## Al2Ca4Sb2Se3 (#166)
HSE06 results
calculated smallest direct band-gap energy Eg,dir: 2.34 eV
calculated Eg (with SOC): 1.18 eV

## TiAs2O7 (C2)
r2SCAN results
calculated smallest direct band-gap energy Eg,dir: 3.57 eV

## Mg2CdZn2S5 (C2)
HSE06 results
calculated smallest direct band-gap energy Eg,dir: 3.48 eV

## Ba5Sn2O9 (C2)
HSE06 results
calculated smallest direct band-gap energy Eg,dir: 4.16 eV

## Co2Hf2SbAs (#122)
HSE06 results
calculated smallest direct band-gap energy Eg,dir: 1.59 eV

## InSbTe3 (#150)
r2SCAN+rVV10 results
calculated smallest direct band-gap energy Eg,dir: 0.40 eV

## CsAs3O6 (P21)
HSEsol results
calculated smallest direct band-gap energy Eg,dir: 5.27 eV
calculated Eg (with SOC): 5.04 eV
density: 3.85 g/cm^3
ΔE vs. competing phases: 21 meV/atom

## Mo2Sb2O11 (#155)
HSE06 results
calculated smallest direct band-gap energy Eg,dir: 4.68 eV

## HfCsON (#24)
HSE06 results
calculated smallest direct band-gap energy Eg,dir: 3.00 eV

## SiSe2 (#14)
HSE06+D3 results
calculated smallest direct band-gap energy Eg,dir: 3.08 eV
calculated Eg (with SOC): 2.96 eV
density: 4.12 g/cm^3
ΔE vs. competing phases: -498 meV/atom
experiment: SiSe2 (phase not stated): band gap = 2.4 eV, density = 3.665 g/cm³

## TcDyNa2O6 (#14)
HSE06 results
remark: 4f levels left out
calculated smallest direct band-gap energy Eg,dir: 2.27 eV

## NaLa3GeTe3 (I4132)
HSE06 results
calculated smallest direct band-gap energy Eg,dir: 0.52 eV
calculated Eg (with SOC): 0.37 eV

## Mg3Ba2F10 (#12)
HSE06 results
calculated smallest direct band-gap energy Eg,dir: 9.50 eV

## AlGa3N4 (#31)
HSE06 results
calculated smallest direct band-gap energy Eg,dir: 3.54 eV
density: 4.77 g/cm^3
ΔE vs. competing phases: 147 meV/atom
experiment: AlGa3N4 (alloy, P63mc): band gap = 3.95 eV (film, 106 nm, 300 K, spectroscopic ellipsometry)

## Sc4Ba3O9 (#148)
HSE06 results
calculated smallest direct band-gap energy Eg,dir: 5.38 eV
density: 5.33 g/cm^3
ΔE vs. competing phases: -11 meV/atom

## Pb3K2O4 (#1)
HSE06 results
calculated smallest direct band-gap energy Eg,dir: 2.34 eV